Benchmark for ZnC8O4F4·4H2O (P-1)

Volume: expt.: 10.02 Å³/atom (293 K, diffraction) | calculated: r²SCAN+rVV10 9.24 Å³/atom